Calculated properties

ScGa3C3 (P63/mmc) was studied in DFT (PBE), where its ρ_calc equals 5.584 g/cc, its average nearest-neighbour interatomic distance equals 2.101 Å, its length of lattice vector a equals 3.391 Å, its c-axis length equals 17.33 Å and its d_avg (Ga site to first-shell neighbours) equals 2.073 Å.
Au3SnSb (P2/m) was studied in DFT (PBEsol), where its ρ_calc equals 12.20 g/cc, its average nearest-neighbour interatomic distance equals 2.774 Å, its length of lattice vector a equals 5.729 Å, its lattice parameter b equals 4.642 Å, its c-axis length equals 8.581 Å and its interaxial angle β in the conventional cell equals 97.40 degrees.
HgMgSe2 (P3m1, no. 156) was studied in DFT-LDA, where its ρ_calc equals 5.930 g/cc, its average nearest-neighbour interatomic distance equals 2.576 Å, its length of lattice vector a equals 4.250 Å, its c-axis length equals 6.852 Å and its mean bond length between the Hg site and its 4 nearest neighbours equals 2.627 Å.
alpha-Ti (P63/mmc) was studied in DFT (PBEsol), where its ρ_calc equals 4.740 g/cc, its average nearest-neighbour interatomic distance equals 2.845 Å, its length of lattice vector a equals 2.901 Å, its c-axis length equals 4.600 Å and its mean bond length between the Ti site and its 12 nearest neighbours equals 2.873 Å. Measurements on it find a density of 4.505 g/cm³ (α, 298 K, X-ray lattice constants) and a = 2.951, c = 4.683 Å (polycrystal, X-ray diffraction).
NiCu3 (Pm-3m, no. 221) was studied in DFT (PBEsol), where its ρ_calc equals 9.364 g/cc, its average nearest-neighbour interatomic distance equals 2.500 Å, its length of lattice vector a equals 3.536 Å and its mean bond length between the Cu site and its 12 nearest neighbours equals 2.500 Å.
Within PBE+D3(BJ), AgYNF (P3m1) is found to have a ρ_calc of 5.749 g/cc, a length of lattice vector a of 4.001 Å and a c-axis length of 4.787 Å.
Within DFT (PBE), RuFeO3 (R3m) is found to have a ρ_calc of 5.297 g/cc, an average nearest-neighbour interatomic distance of 1.902 Å, a length of lattice vector a of 5.467 Å, a c-axis length of 7.445 Å and a mean bond length between the Ru site and its 3 nearest neighbours of 1.901 Å.
V2NbHfS8 (P2/m, no. 10) was studied in DFT-LDA, where its ρ_calc equals 5.000 g/cc, its average nearest-neighbour interatomic distance equals 2.333 Å, its length of lattice vector a equals 6.067 Å, its lattice parameter b equals 3.259 Å, its c-axis length equals 10.58 Å and its interaxial angle β in the conventional cell equals 90.06 degrees.